In experiments on bulk Ti (P63/mmc), the band gap is 0 eV (a metal, no gap).
Task: estimate the DFT (PBEsol) result for an omega-titanium(0001) slab (12.1 Å thick layer).
Answer: computed E_gap 0.00 eV

Q: What does DFT-LDA give for Ni₃AgZn₄ (space group Cmmm, no. 65)?
A: The computed E_gap is 0.00 eV.

Task: estimate the LDA (VWN) result for CdHgTe₂ (space group P4̄m2, no. 115).
Answer: computed E_gap 0.00 eV

Q: What does HSE06@PBE give for TlBiSeTe (space group R3m, no. 160)?
A: The computed E_gap is 0.40 eV.

Experimentally, Mg0.5Zn0.5O (alloy) has a band gap of 4.5 eV (film, metastable solid solution).
Q: What does DFT (PBE) give for a MgZnO₂(112̄0) slab (space group P3m1, no. 156) (9.9 Å thick layer)?
A: The computed E_gap is 2.06 eV.

When bulk Bi2SeTe2 (kawazulite, rhombohedral tetradymite-type, R-3m) is measured, the band gap is 0.28 eV (295 K, infrared transmission).
Task: estimate the DFT-LDA result for an ultrathin sheet of tetradymite-type Bi₂SeTe₂ (3-layer slab).
Answer: computed E_gap 0.44 eV

Q: What does HSE06 hybrid DFT give for a GeSc₂SeTe₃(010) slab (space group Imm2, no. 44) (5.8 Å thick layer)?
A: The computed E_gap is 1.15 eV.

Task: estimate the DFT (PBEsol) result for an iron diboride(100) slab (space group Pnma, no. 62) (11.9 Å thick layer).
Answer: computed E_gap 0.00 eV

Task: estimate the B3LYP+D3(BJ) result for K₂Sb₂HfS₆ (space group P3̄, no. 147).
Answer: computed E_gap 2.97 eV

Task: estimate the r2SCAN meta-GGA result for Sr2SeS (space group P4/mmm).
Answer: computed E_gap 2.76 eV

Q: What does HSE06@PBE give for SnSi₃C₄ (space group P4̄3m, no. 215)?
A: The computed E_gap is 2.52 eV.

Q: What does HSE06@PBE give for W₂MoS₆ (space group Cm, no. 8)?
A: The computed E_gap is 1.35 eV.

Q: What does HSE06@PBE give for Rb₂SrZnF₆ (space group P4/mmm, no. 123)?
A: The computed E_gap is 6.91 eV.

Q: What does DFT (PBE) give for the (110) surface of SnGe (space group F-43m) (4.4 Å film, hydrogen-capped)?
A: The computed E_gap is 1.42 eV.

Q: What does DFT (PBEsol) give for Ni4AgCuSb2 (space group P4/mmm)?
A: The computed E_gap is 0.00 eV.

Task: estimate the HSE06 hybrid DFT result for a KNaH₂(110) slab (space group P4/mmm, no. 123) (12.8 Å thick layer).
Answer: computed E_gap 3.70 eV

Q: What does HSE06 hybrid DFT give for Ag₆NbVO₈ (space group C2, no. 5)?
A: The computed E_gap is 2.03 eV.

Task: estimate the r²SCAN+D3(BJ) result for a sheet of Mg3Br4Cl2.
Answer: computed E_gap 6.16 eV

Task: estimate the r2SCAN meta-GGA result for a GdRuPdSi₂(100) slab (space group I4̄m2, no. 119) (6.1 Å thick layer).
Answer: computed E_gap 0.00 eV

In experiments on GaN (F-43m), the band gap is 3.23 eV (zincblende, direct, modulated photoreflectance).
Task: estimate the HSE06@PBE result for zinc-blende gallium nitride (space group F4̄3m, no. 216).
Answer: computed E_gap 3.02 eV

Q: What does HSE06@PBE give for the (100) surface of HfGeO4 (space group Cmmm) (9.7 Å film)?
A: The computed E_gap is 2.43 eV.

Q: What does HSE06 hybrid DFT give for La₂ScTiO₆ (space group I4/m, no. 87)?
A: The computed E_gap is 0.00 eV.

Q: What does HSE06@PBE give for Cd₃F₂Br₃Cl (space group Fmm2, no. 42)?
A: The computed E_gap is 3.21 eV.

Q: What does DFT (PBE) give for a Ta₂WCN₂(010) slab (space group Amm2, no. 38) (9.2 Å thick layer)?
A: The computed E_gap is 0.00 eV.

In experiments on MgTe (F-43m), the band gap is 3.5 eV (quoted in the Experimental column of Table 1).
Q: What does HSE06@PBE give for magnesium telluride (space group P6₃mc, no. 186)?
A: The computed E_gap is 3.26 eV.

Measurements on Cs2SnCl6 (Fm-3m) find a band gap of 3.9 eV (vacancy-ordered double perovskite).
Task: estimate the HSE06@PBE result for vacancy-ordered double perovskite cesium hexachlorostannate (space group Fm3̄m, no. 225).
Answer: computed E_gap 3.99 eV

Task: estimate the PBE+U result for a Mg₂Ti₃O₈(100) slab (space group C2/m, no. 12) (4.9 Å thick layer).
Answer: computed E_gap 3.24 eV

Task: estimate the DFT (PBEsol) result for Na₂TaNbO₆ (space group P4/m, no. 83).
Answer: computed E_gap 1.92 eV

In the lab, bulk La2O3 (P-3m1) shows a band gap of 5.7 eV.
Task: estimate the HSE06@PBE result for the (0001) surface of hexagonal La2O3 (space group P-3m1) (12.1 Å film).
Answer: computed E_gap 5.61 eV

Measurements on AgP2BiSe6 (R-3) find a band gap of 1.6 eV (an indirect gap, at 20 K, by optical transmission, on a thin flake).
Task: estimate the DFT-LDA result for an ultrathin sheet of AgP₂BiSe₆ (space group R3̄, no. 148) (2-layer slab).
Answer: computed E_gap 1.22 eV

Q: What does rVV10 give for a PbCdSSe(112̄0) slab (space group P3m1, no. 156) (8.1 Å thick layer)?
A: The computed E_gap is 1.37 eV.

Task: estimate the DFT-LDA result for the (100) surface of IrPtO4 (space group P-421m) (6.9 Å film).
Answer: computed E_gap 0.00 eV